First-principles data

Crystal, Space group, System, Functional, Remark, Result, expt.
tetragonal SnGaLiSe4, No. 82, -, DFT (PBEsol), -, heat of formation -0.63 eV/atom, -
trigonal AlSc4YN6, No. 156, -, DFT (r2SCAN), -, hole effective mass m_h* harmonically averaged over directions 0.411 m₀; isotropic shear modulus μ (Hill approximation) 144.8 GPa; E_VRH 353.0 GPa; C11 407.1 GPa; C12 122.0 GPa, -
triclinic NiCoHf2Si2Ge2, No. 1, P1 atomic arrangement with 38% mixed pairs, optPBE-vdW, doubtful: it includes the strain energy of another functional's geometry, heat of formation -0.41 eV/atom, -
triclinic CH8N4O4Te, No. 2, "biaxially strained by +2% in the (100) plane, cell otherwise fixed", r²SCAN+rVV10, -, hole effective mass m_h* harmonically averaged over directions 2.739 m₀; strain energy per atom 1.178 meV per atom; average in-plane stress (tensile positive) 0.991 GPa, -
trigonal ZrCeSbO6, No. 149, -, SevenNet-l3i5 (machine-learned potential), -, isotropic shear modulus μ (Hill approximation) 46.81 GPa; E_VRH 123.1 GPa; C11 227.7 GPa; C12 119.3 GPa; C13 77.25 GPa; C33 105.2 GPa, -
monoclinic PtHfSSe3, No. 8, -, HSE06+D3, -, calculated lowest direct bandgap 1.788 eV; median of the optical transition energies 4.334 eV, -
triclinic GaInZnSe3Te, No. 1, P1 atomic arrangement with 67% mixed pairs, vdW-DF-cx, doubtful: it includes the strain energy of another functional's geometry, ΔE relative to the P1 ordered structure (100% unlike pairs) 7.009 meV per atom, -
monoclinic HfCu2Te3, No. 12, -, DFT (PBEsol), -, volume 23.8 Å³ per atom, volume = 24.42 Å³/atom (diffraction)
rhombohedral BiAu2AgBa4, No. 160, R3m atomic arrangement with 50% mixed pairs, DFT (PBEsol), -, density of states within about 0.4 eV of the Fermi energy 0.564 states/eV per atom; relative energy vs. R-3m ordering -6.564 meV per atom, -
tetragonal Al3Ru2, No. 139, "ε_[100] = +1.5%, uniaxial", r²SCAN-L, "doubtful: the average over energy may be far from the value at the Fermi level itself, and can even change the other way", density of states within about 0.2 eV of the Fermi energy 0.249 states/eV per atom, -
orthorhombic sodium dihydrogen orthophosphate, No. 43, -, hybrid DFT (HSE06), -, "mass per unit volume 2.443 g/cm3; mean distance to the closest neighbouring atom 1.392 Å; a-axis length 10.03 Å; b-axis length 10.13 Å; length of lattice vector c 6.415 Å; ⟨d_NN⟩ (Na site, 8-fold coordination) 2.616 Å", NaH2PO4 (P21/c): density = 2.36 g/cm³
hexagonal AlTaHf, No. 194, -, DFT (r2SCAN), -, heat of formation -0.29 eV/atom, -
tetragonal Ag2NiFe, No. 99, -, DFT (PBEsol), -, volume 13.8 Å³ per atom, -
cubic ZnLi4Hf, No. 216, -, DFT (PBEsol), -, lowest q = 0 optical phonon frequency ν_opt (minus sign if imaginary) 87.66 1/cm, -
monoclinic Si2H2Cl4, No. 14, 2 GPa, DFT-LDA, -, lowest q = 0 optical phonon frequency ν_opt (minus sign if imaginary) 51.81 1/cm, -
tetragonal Ni5Pt2Fe2Mn, No. 123, -, DFT (PBEsol), -, density of states within about 0.2 eV of the Fermi energy 1.282 states/eV per atom; spin polarisation near the Fermi level -24.51 %; maximum local spin moment 3.142 μB, -
NaLiZnTe2, I-4m2, -, DD-RSH-CAM, -, calculated VBM–CBM gap 2.30 eV, -
trigonal Pb2SrTe3, No. 164, -, SCAN+rVV10, -, hole effective mass m_h* harmonically averaged over directions 0.238 m₀, -
tetragonal ZnAlMn2, No. 123, -, DFT (PBEsol), -, v_L (polycrystal) 6.057 km s⁻¹; S-wave velocity of the polycrystalline material 3.472 km s⁻¹; Debye temperature derived from elastic moduli 491.8 K, -
tetragonal Ni5Ru4, No. 139, constrained to the Fe4Ni5 lattice, DFT (r2SCAN), -, density of states within about 0.2 eV of the Fermi energy 1.349 states/eV per atom; isotropic shear modulus μ (Hill approximation) 153.8 GPa; E_VRH 404.1 GPa; C11 551.4 GPa; C12 198.6 GPa; C13 306.9 GPa, -
rhombohedral Zn6NiIrBa2, No. 166, "ε_[1-100] = -1%, uniaxial", PET-OMat-S (machine-learned potential), -, applied uniaxial stress (σ > 0 for tension) -0.162 GPa, -
Ti2Ta2Se7Te, Pm, "-3% biaxial strain in the (001) plane, other dimensions held", rev-vdW-DF2, -, density of states within about 0.4 eV of the Fermi energy 0.472 states/eV per atom; strain energy per atom 19.66 meV per atom; average in-plane stress (tensile positive) -4.668 GPa, -
Pt2Ni3Pb4, P3m1, at 3 GPa, HSEsol, -, volume 17.8 Å³ per atom, -
hexagonal CrMnP2, No. 194, -, DFT (PBEsol), -, volume 11.9 Å³ per atom, -
rhombohedral Ti2PSe2, No. 166, -, RPA@r²SCAN, doubtful: it includes the strain energy of another functional's geometry, heat of formation -1.19 eV/atom, -
hexagonal InPt2, No. 194, constrained to the Ni2In lattice, PBEsol+SOC, -, density of states within about 0.2 eV of the Fermi energy 0.278 states/eV per atom, -
trigonal V2TiSrO8, No. 164, relaxed from P-3m1, hybrid DFT (HSE06), -, calculated lowest direct bandgap 3.810 eV, -
tetragonal WLiAgO4, No. 82, -, hybrid DFT (HSE06), -, calculated VBM–CBM gap 4.29 eV, -
triclinic C2H8Cl2N4Se2Zn, No. 2, -, r²SCAN+D3(BJ), doubtful, effective mass of electrons 2.64 m₀, -
Ir3RuO8, R-3, -, MS0, doubtful: it includes the strain energy of another functional's geometry, heat of formation -0.78 eV/atom, -
TaNbN, P4/nmm, -, DFT (PBEsol), -, volume 12.9 Å³ per atom, -
rhombohedral AlRuSc2O6, No. 148, -, DFT (PBEsol), -, volume 10.5 Å³ per atom, -